At the r²SCAN+rVV10 level, MoTa2O8 (space group No. 35) shows an atomic volume of 11.8 A^3/atom.
According to r²SCAN+rVV10, VK3O4 (space group No. 62) has a theoretical density of 2.72 g/cm3, a ΔE vs. competing phases of -147 meV per atom and a cohesion energy of 4.79 eV atom⁻¹.
Experimentally, GaLaO3 (Pnma) has a band gap of 4.4 eV. Experimentally, GaLaO3 (perovskite, Pnma) has a density of 7.208 g/cm³ (from unit-cell volume). At the r²SCANh level, rhombohedral GaLaO3 (space group No. 167) shows a calculated smallest direct gap of 5.58 eV, a calculated electronic band gap E_g with SOC included of 5.44 eV, a theoretical density of 7.28 g/cm3 and a ΔE vs. competing phases of -18 meV per atom.
At the optB86b-vdW level, Y2Te3 (space group No. 63) shows a magnetization M of 0.00 μ_B/atom.
According to r2SCAN, NaSbSe2 (space group R-3m) has an atomic volume of 25.8 A^3/atom.
According to r2SCAN, Ni9Li2Si3O16 (space group No. 8) has a maximum local magnetic moment of 1.67 μ_B, a μ_0M_s of 0.00 T and an energy by which FM order is favored over the best competing order of -80 meV per magnetic atom.
According to Boltzmann equation in PET-MAD, on a structure that the potential relaxed and DFT didn't, LaSeS (space group Pnma) (temperature: 300) has a direction-averaged lattice thermal conductivity at 300 K from the phonon BTE with a machine-learning interatomic potential of 1.83 W m⁻¹ K⁻¹, a lattice contribution to the thermal conductivity at 300 K, maximum over all directions (Boltzmann transport, machine-learnt potential) of 1.98 W m⁻¹ K⁻¹, a lowest principal lattice thermal conductivity (LTC) at 300 K from a phonon BTE calculation with a machine learning potential (MLP) of 1.53 W m⁻¹ K⁻¹, a κ_ph anisotropy ratio (max/min, 300 K, MLFF + BTE) of 1.29, a κ_L,avg (300 K, isotopically pure, BTE, MLIP) of 1.84 W m⁻¹ K⁻¹ and an average phonon linewidth-to-frequency ratio at 300 K from the Boltzmann transport equation with a machine-learned interatomic potential of 2.00 %.
In the lab, Ga0.5Al1.5O3 (alloy, R-3c) shows a band gap of 7.88 eV (film, XPS energy-loss onset). At the HSE06 level, ordered Ga0.5Al1.5O3 (space group No. 146) shows a calculated bandgap of 6.82 eV.